* α-tin(II) sulfide, [001] axis strained uniaxially by +1%: HISS theoretical band-gap energy 1.54 eV; vs expt.: unstrained SnS (Pnma): band gap = 1.1 eV
* ordered HgSn₀.₅Si₀.₅As₂ (I-4, #82): r2SCAN+rVV10 theoretical band-gap energy 0.00 eV
* KYRuH₆ (F-43m, #216): revTPSS enthalpy of formation -0.37 eV/atom
* Ga₃B₂As₄Sb (Imm2, #44): r²SCAN density 5.453 g cm⁻³, average distance from each atom to its closest neighbor 2.313 Å, lattice parameter a 3.791 Å, b lattice parameter 3.807 Å, lattice constant c 27.52 Å, average B-site bond length (4 nearest neighbors) 2.228 Å
* SnSi5C2 (Amm2): HSE06 density of states N(E) averaged over approximately E_F ± 0.2 eV 0.187 states/eV per atom, Voigt–Reuss–Hill shear modulus 46.67 GPa, Young's modulus (Voigt–Reuss–Hill average) 123.7 GPa, VRH Poisson's ratio 0.325, calculated Vickers hardness (empirical relation) 7.047 GPa, polycrystalline longitudinal elastic wave velocity v_l 6.944 km/s
* orthorhombic zinc germanium dinitride (Pna2₁, #33), (001) biaxial strain, ε = +0.75%: r²SCAN (remark: without LO-TO splitting) maximum zone-center phonon frequency (no LO-TO splitting) 778 cm⁻¹; vs expt.: unstrained ZnGeN2 (Pna21): highest zone-centre phonon = 785.9 cm⁻¹ (single crystal, polarized micro-Raman)
* Li2CsCl3 (Immm): PBEsol cell volume per atom 23.7 Å³/atom
* Sc2TiGa (P4/mmm): HSE06 Debye temperature from elastic constants 417.8 K
* TaIr2Cu (I4/mmm): r2SCAN+SOC cell volume per atom 14.4 Å³/atom
* In5N2PAs2 (R3m), +1.6% biaxial strain in the (0001) plane: HISS density of states N(E) averaged over approximately E_F ± 0.2 eV 0.047 states/eV per atom, energy difference ΔE with respect to the unstrained lattice 5.315 meV atom⁻¹, mean in-plane stress σ_∥ (positive = tensile) 2.406 GPa
* CaBi₂O₄ (C2/m, #12): SevenNet-0 (machine-learned potential) enthalpy of formation -1.77 eV/atom
* NbCu (Pmmn, #59): WC density of states N(E) averaged over approximately E_F ± 0.2 eV 0.609 states/eV per atom, average electron speed at the Fermi level 3.710 10⁵ m/s
* Al₃As₂Sb (Cmc2₁, #36): PBEsol (remark: doubtful) one-third of the trace of the high-frequency dielectric tensor 10.47, mean κ_lat (T = 300 K) 24.45 W/m·K, orientation-averaged phonon thermal conductivity at room temperature for isotopically pure material 24.69 W/m·K, long-wavelength refractive index n_∞ averaged over polarisation directions 3.236
* Rh2Ni3 (Immm), -1% biaxial strain in the (100) plane: optB88-vdW net magnetic moment μ 0.30 μB per atom
* LaGa₃Al₂ (P-3m1, #164): HSE06 theoretical band-gap energy 0.00 eV
* ordered SnMoS₀.₅Se₃.₅ (P3m1, #156): rev-vdW-DF2 density of states N(E) averaged over approximately E_F ± 0.4 eV 0.291 states/eV per atom
* Be₅Ti (P6/mmm, #191): optPBE-vdW density of states N(E) averaged over approximately E_F ± 0.2 eV 0.334 states/eV per atom, Voigt–Reuss–Hill shear modulus 127.0 GPa, Young's modulus (Voigt–Reuss–Hill average) 283.9 GPa, single-crystal elastic constant C11 269.7 GPa, single-crystal elastic constant C12 64.79 GPa, single-crystal elastic constant C13 39.31 GPa
* magnesium gallium selenide (P-42m, #111): r2SCAN+D3(BJ) cell volume per atom 24.9 Å³/atom
* ordered Mg₀.₇₅Hg₀.₂₅S (P-43m, #215), at 1 GPa: DD-RSH-CAM theoretical minimum direct band gap 3.633 eV
* Sr2CuO2Cl (R-3m): LDA cell volume per atom 19.9 Å³/atom; vs expt.: Sr2CuO2Cl (P3121): volume = 21.34 Å³/atom (diffraction)
* CoPt₂Pd₂ (I4mm, #107): PBEsol lowest zone-centre optic mode frequency (negative when imaginary) 71.22 cm⁻¹
* TiTaWAl (F-43m): PBEsol+DMFT largest lasting magnetic moment of any d shell in the paramagnetic regime 0.056 Bohr magnetons, maximum instantaneous local moment of a d shell 1.592 Bohr magnetons, quasi-particle mass in units of the bare band mass 1.041
* MnCu₂Al (Fm-3m, #225), using the MnNi₂Al cell parameters: r²SCAN net magnetic moment μ 0.92 μB per atom; vs expt.: unstrained MnCu2Al (L2_1 (Heusler), Fm-3m): saturation moment per atom = 1 μB (approximate, per Mn atom, fully ordered, extrapolated to 0 K)
* BeCu₂Br₄ (I-42m, #121): GFN1-xTB (tight binding) cell volume per atom 25.4 Å³/atom
* HfAlC₂ (P4/mmm, #123), [001] axis strained uniaxially by +1.2%: HSE06 density of states N(E) averaged over approximately E_F ± 0.2 eV 0.511 states/eV per atom, average electron speed at the Fermi level 4.700 10⁵ m/s, energy difference ΔE with respect to the unstrained lattice 1.714 meV atom⁻¹, uniaxial normal stress (compression negative) 3.817 GPa
* Nb₅Si (Cmmm, #65): PBEsol lowest zone-centre optic mode frequency (negative when imaginary) 90.92 cm⁻¹
* Co₃IrGe₄ (Pm, #6): PBEsol density of states N(E) averaged over approximately E_F ± 0.4 eV 0.681 states/eV per atom, Voigt–Reuss–Hill shear modulus 77.11 GPa, Young's modulus (Voigt–Reuss–Hill average) 202.7 GPa, highest Γ-point phonon frequency of the simulation cell 307.1 cm⁻¹, mixing energy relative to CoGe and IrGe in the Pnma structure 1.591 meV atom⁻¹, VRH Poisson's ratio 0.315
* YSc₄InN₆ (Pmmm, #47): PET-OMAD-S+D3(BJ) (machine-learned potential) enthalpy of formation -1.77 eV/atom
* PbSbO₂Br (I4mm, #107): r²SCAN density 7.382 g cm⁻³, average distance from each atom to its closest neighbor 2.439 Å, lattice parameter a 3.877 Å, lattice constant c 13.20 Å, average Sb-site bond length (4 nearest neighbors) 2.153 Å
* ordered Ta₀.₅Nb₀.₅Pt (C2/m, #12): r²SCAN lowest zone-centre optic mode frequency (negative when imaginary) 68.61 cm⁻¹
* Sc₂PBi (P6₃/mmc, #194): PET-OMAD-S (machine-learned potential) enthalpy of formation -1.17 eV/atom
* NbSe₃S₈ (C2, #5): r2SCAN+D3(BJ) density 3.665 g cm⁻³, average distance from each atom to its closest neighbor 2.211 Å, lattice parameter a 9.464 Å, b lattice parameter 7.768 Å, lattice constant c 7.246 Å, lattice parameter β (conventional cell) 94.15 deg